Simulation summary

Within PBEsol, Mo substituting for Nb in NbNi2Al [Fm-3m] (1 in 8) is found to have a unit-cell parameter a of 5.914 angstrom, an average distance from the dopant site to its 8 nearest neighbors of 2.549 angstrom and a change in average atomic volume of -0.527 %.

B$_{\mathrm{Si}}$ (site 2 of 4) in rhombohedral GeSi$_{4}$C$_{5}$ [R3m] (substitution level 1/16) was studied in PBE, where its unit-cell parameter a equals 3.106 angstrom, its lattice constant c equals 38.26 angstrom, its average distance from the dopant site to its 4 nearest neighbors equals 1.782 angstrom and its change in average atomic volume equals -1.632 %.

P$_{\mathrm{Te}}$ (site 8 of 8) in monoclinic WMo$_{2}$SnTe$_{8}$ [Pm] (substitution level 1/16) was studied in r2SCAN+D3(BJ), where its unit-cell parameter a equals 6.273 angstrom, its lattice parameter b equals 3.541 angstrom, its lattice constant c equals 14.29 angstrom, its average distance from the dopant site to its 3 nearest neighbors equals 2.438 angstrom and its change in average atomic volume equals -1.414 %.

Within PBEsol, monoclinic HfTiO$_{4}$ [P2$_{1}$/m] is found to have a unit-cell parameter a of 6.176 angstrom, a lattice parameter b of 3.849 angstrom, a lattice constant c of 9.273 angstrom and a lattice parameter β (conventional cell) of 91.36 degrees.

Within PBEsol, S$_{\mathrm{P}}$ in zinc-blende BP (substitution level 1/27) is found to have a unit-cell parameter a of 4.519 angstrom, an average distance from the dopant site to its 4 nearest neighbors of 1.976 angstrom and a change in average atomic volume of -0.149 %.

Within PBEsol, trigonal HgZnS$_{2}$ [P3m1] is found to have a unit-cell parameter a of 3.946 angstrom and a lattice constant c of 6.583 angstrom.

Within PBEsol, MgZnO2 [Pmc21] is found to have a unit-cell parameter a of 3.273 angstrom, a lattice parameter b of 5.613 angstrom, a lattice constant c of 5.163 angstrom, a theoretical density of 4.261 g/cm³, a ⟨d$_{NN}$⟩ of 1.968 angstrom and a smallest interatomic separation of 1.962 angstrom.

Within r2SCAN, Sn$_{\mathrm{Ga}}$ (site 1 of 3) in trigonal GaBN$_{2}$ [P3m1] (substitution level 1/12) is found to have a unit-cell parameter a of 2.894 angstrom, a lattice constant c of 14.56 angstrom, an average distance from the dopant site to its 4 nearest neighbors of 2.064 angstrom and a change in average atomic volume of 1.918 %.

C$_{\mathrm{N}}$ (site 3 of 4) in trigonal GaIn$_{3}$N$_{4}$ [P3m1] (25% C doping) was studied in PBEsol, where its unit-cell parameter a equals 3.422 angstrom, its lattice constant c equals 11.52 angstrom, its average distance from the dopant site to its 4 nearest neighbors equals 2.186 angstrom and its change in average atomic volume equals 1.501 %.

Within PBE, tetragonal WSi2 [I4/mmm] is found to have a unit-cell parameter a of 3.229 angstrom and a lattice constant c of 7.869 angstrom. Experiment gives WSi2 (I4/mmm) a = 3.212, c = 7.88 Å (tetragonal).

Within r2SCAN, Ge2PbC3 [P3m1] is found to have a unit-cell parameter a of 3.395 angstrom and a lattice constant c of 8.665 angstrom.

hexagonal WMoN$_{2}$ [P6$_{3}$/mmc] was studied in PBE, where its unit-cell parameter a equals 2.864 angstrom, its lattice constant c equals 11.48 angstrom, its theoretical density equals 12.54 g/cm³, its ⟨d$_{NN}$⟩ equals 2.168 angstrom and its smallest interatomic separation equals 2.146 angstrom.

hexagonal TaMoS$_{2}$Te$_{2}$ [P-6m2] was studied in PBE+D3(BJ), where its unit-cell parameter a equals 3.369 angstrom and its lattice constant c equals 12.88 angstrom.

Within PBE, cassiterite (SnO$_{2}$) (+3% biaxial strain in the (001) plane) is found to have a unit-cell parameter a of 4.965 angstrom and a lattice constant c of 3.189 angstrom. Experimentally, unstrained SnO2 (P42/mnm) has a = 4.738, c = 3.187 Å (diffraction).

Cd$_{\mathrm{Al}}$ in rhombohedral La$_{2}$ScAlO$_{6}$ [R-3] (substitution level 1/4) was studied in PBEsol, where its unit-cell parameter a equals 5.609 angstrom, its lattice constant c equals 13.58 angstrom, its average distance from the dopant site to its 6 nearest neighbors equals 2.148 angstrom and its change in average atomic volume equals 3.584 %.

A (001) film of Au4Ag (about 7 Å thick ({110} on the underlying cubic axes)) was studied in PBE, where its unit-cell parameter a equals 2.911 angstrom, its lattice parameter b equals 4.176 angstrom and its vertical distance between the top and bottom atoms equals 5.670 angstrom.

monoclinic Al$_{4}$P$_{3}$As [Cm] was studied in PBEsol, where its unit-cell parameter a equals 12.96 angstrom, its lattice parameter b equals 3.911 angstrom and its lattice constant c equals 6.767 angstrom.

tetragonal LaCuCoGe$_{2}$ [I-4m2] was studied in PBEsol, where its unit-cell parameter a equals 4.141 angstrom, its lattice constant c equals 10.02 angstrom, its theoretical density equals 7.860 g/cm³, its ⟨d$_{NN}$⟩ equals 2.554 angstrom and its smallest interatomic separation equals 2.390 angstrom.

trigonal In$_{4}$Al$_{2}$P$_{3}$Sb$_{3}$ [P3m1] was studied in r2SCAN, where its unit-cell parameter a equals 4.315 angstrom and its lattice constant c equals 21.19 angstrom.

Ge$_{\mathrm{In}}$ (next to 1 In and 3 Te) in trigonal In$_{3}$GaTeSe$_{3}$ [P3m1] (substitution level 1/12) was studied in PBE+D3(BJ), where its unit-cell parameter a equals 4.033 angstrom, its average distance from the dopant site to its 4 nearest neighbors equals 2.719 angstrom and its change in average atomic volume equals -0.677 %.

Li$_{\mathrm{Zn}}$ (site 2 of 4) in rhombohedral MgZn$_{4}$SSe$_{4}$ [R3m] (substitution level 1/12) was studied in PBEsol, where its unit-cell parameter a equals 3.983 angstrom, its lattice constant c equals 49.07 angstrom, its average distance from the dopant site to its 4 nearest neighbors equals 2.480 angstrom and its change in average atomic volume equals 0.324 %.

Se substituting for S (next to 2 Sc and 2 Zr) in Sc2ZrAs2S2 [Pmmm] (1 in 8) was studied in PBEsol, where its unit-cell parameter a equals 5.197 angstrom, its lattice parameter b equals 5.263 angstrom, its lattice constant c equals 5.321 angstrom, its average distance from the dopant site to its 4 nearest neighbors equals 2.706 angstrom and its change in average atomic volume equals 0.783 %.

Within r2SCAN, Zn$_{\mathrm{Si}}$ in cubic Cr$_{3}$Si [Pm-3n] (12.5% Zn doping) is found to have a unit-cell parameter a of 4.478 angstrom, an average distance from the dopant site to its 12 nearest neighbors of 2.524 angstrom and a change in average atomic volume of 0.406 %.

Within PBE, BaCuCoAs2 [I-4m2] is found to have a unit-cell parameter a of 4.130 angstrom, a lattice constant c of 12.20 angstrom, a theoretical density of 6.535 g/cm³, a ⟨d$_{NN}$⟩ of 2.610 angstrom and a smallest interatomic separation of 2.401 angstrom.

Within PBEsol, Ni substituting for Au in Na3AuS2 [R-3c] (1 in 4) is found to have a unit-cell parameter a of 7.617 angstrom, a lattice constant c of 16.35 angstrom, an average distance from the dopant site to its 2 nearest neighbors of 2.089 angstrom and a change in average atomic volume of -1.006 %.

Within PBE, tetragonal Sc$_{3}$PbC [P4/mmm] (-1.5% biaxial strain in the (001) plane, indexed on the ordered cell) is found to have a unit-cell parameter a of 4.492 angstrom and a lattice constant c of 4.583 angstrom.

Within PBE, C16 Zr$_{2}$Ni [I4/mcm] is found to have a unit-cell parameter a of 6.501 angstrom, a lattice constant c of 5.240 angstrom, a theoretical density of 7.233 g/cm³, a ⟨d$_{NN}$⟩ of 2.715 angstrom and a smallest interatomic separation of 2.620 angstrom. Experimentally, Zr2Ni (I4/mcm) has a = 6.509, c = 5.259 Å (303 K, powder XRD) and a density of 7.234 g/cm³ (single crystal, 293 K).

Te$_{\mathrm{S}}$ in rhombohedral Tl$_{3}$SbS$_{3}$ [R3m] (substitution level 1/12) was studied in r2SCAN, where its unit-cell parameter a equals 9.781 angstrom, its lattice constant c equals 7.562 angstrom, its mean nearest-neighbor distance d$_{NN}$ of the dopant site equals 2.811 angstrom and its change in average atomic volume equals 2.700 %.

Within PBEsol, Hg$_{\mathrm{Al}}$ (site 4 of 5) in trigonal WMoAl$_{10}$ [P312] (substitution level 1/30) is found to have a unit-cell parameter a of 4.905 angstrom, a lattice constant c of 8.836 angstrom, an average distance from the dopant site to its 12 nearest neighbors of 2.823 angstrom and a change in average atomic volume of 1.169 %.

Within PBEsol, Si$_{\mathrm{B}}$ in tetragonal AlBSb$_{2}$ [P-4m2] (substitution level 1/8) is found to have a unit-cell parameter a of 4.047 angstrom, a lattice constant c of 5.860 angstrom, an average distance from the dopant site to its 4 nearest neighbors of 2.656 angstrom and a change in average atomic volume of 2.816 %.

Within r2SCAN, orthorhombic SrCaAsI [Pmm2] is found to have a unit-cell parameter a of 4.886 angstrom, a lattice parameter b of 4.979 angstrom and a lattice constant c of 7.346 angstrom.

AuBe5-type ZrNi5 [F-43m] was studied in PBE, where its unit-cell parameter a equals 6.707 angstrom. When ZrNi5 (F-43m) is measured, a = 6.71 Å (powder X-ray diffraction).